First-principles data

When CaSrSi in #129 is calculated with r2SCAN meta-GGA, the bulk modulus B is 35 GPa.
We ran r2SCAN meta-GGA on La5Mg8Sn8 in C2/m and found that its bulk modulus B is 52 GPa.
We ran r2SCAN meta-GGA on Mg2NiAg in P4/mmm and found that its bulk modulus B is 80 GPa.
We ran r2SCAN meta-GGA on Ge₇Si₉ in #6 and found that its bulk modulus B is 86 GPa.
When Al₃Y₅C₄ in #127 is calculated with r2SCAN meta-GGA, the bulk modulus B is 108 GPa.
We ran r2SCAN meta-GGA on RhMg₂₃Y₆ in #225 and found that its bulk modulus B is 43 GPa.
We ran r2SCAN meta-GGA on GaAg₆Ca₂ in #166 and found that its bulk modulus B is 70 GPa.
When AgBaTeF in #129 is calculated with r2SCAN+rVV10, the bulk modulus B is 49 GPa.
When half-Heusler YPdSb in F-43m is calculated with r2SCAN meta-GGA, the bulk modulus B is 96 GPa.
When Sr₅Si₄ in #12 is calculated with r2SCAN meta-GGA, the bulk modulus B is 38 GPa.
We ran r2SCAN meta-GGA on Mo₅V₆Si in #71 and found that its bulk modulus B is 230 GPa.
We ran r2SCAN meta-GGA on BaMg3Pd in Pm-3m and found that its bulk modulus B is 39 GPa.
When Cr₄AlTe₈ in #216 is calculated with r2SCAN+rVV10, the bulk modulus B is 44 GPa.
When SrCo2V2O8 in I41cd is calculated with r2SCAN+U, the bulk modulus B is 94 GPa.
We ran r2SCAN meta-GGA on BiMg₃ in #221 and found that its bulk modulus B is 43 GPa.
We ran r2SCAN meta-GGA on Al₄GaIr₅ in #123 and found that its bulk modulus B is 252 GPa.
When MnFe₂Ge in #225 is calculated with r2SCAN meta-GGA, the bulk modulus B is 134 GPa.
We ran r2SCAN meta-GGA on Pt₃PdLa₂P₄ in #115 and found that its bulk modulus B is 148 GPa.
When Pt₉CrMg₂ in #123 is calculated with r2SCAN meta-GGA, the bulk modulus B is 213 GPa.
When In₃AuCa₂ in #25 is calculated with r2SCAN meta-GGA, the bulk modulus B is 49 GPa.
When HfSr₆O₈ in #225 is calculated with r2SCAN meta-GGA, the bulk modulus B is 94 GPa.
When HfCu₂S₃ in #12 is calculated with r2SCAN meta-GGA, the bulk modulus B is 55 GPa.
When Mo₃WTe₂S₆ in #187 is calculated with r2SCAN+rVV10, the bulk modulus B is 55 GPa.
When Ir₉Rh₂Fe in #123 is calculated with r2SCAN meta-GGA, the bulk modulus B is 337 GPa.
We ran r2SCAN meta-GGA on CuZr₆O in #2 and found that its bulk modulus B is 115 GPa.
When RuU₂C₂ in #139 is calculated with r2SCAN meta-GGA, the bulk modulus B is 182 GPa.
When pyrochlore samarium dititanate is calculated with r2SCAN meta-GGA, the bulk modulus B is 202 GPa. Experimentally, it has a bulk modulus of 185.4 GPa (pyrochlore, single crystal, single-crystal high-pressure XRD).
When CoCr4Te8 in P-3m1 is calculated with r2SCAN meta-GGA, the bulk modulus B is 43 GPa.
When InZnBa₂ in #225 is calculated with r2SCAN meta-GGA, the bulk modulus B is 24 GPa.
We ran r2SCAN meta-GGA on magnesite (magnesium carbonate) in #167 and found that its bulk modulus B is 117 GPa. Experiment gives MgCO3 (R-3c) a bulk modulus of 111 GPa (calcite-type rhombohedral, single crystal, single-crystal XRD under pressure).
When In2V2O7 in Fd-3m is calculated with r2SCAN+U, the bulk modulus B is 216 GPa.
When Zr₆ON₂ in #58 is calculated with r2SCAN meta-GGA, the bulk modulus B is 164 GPa.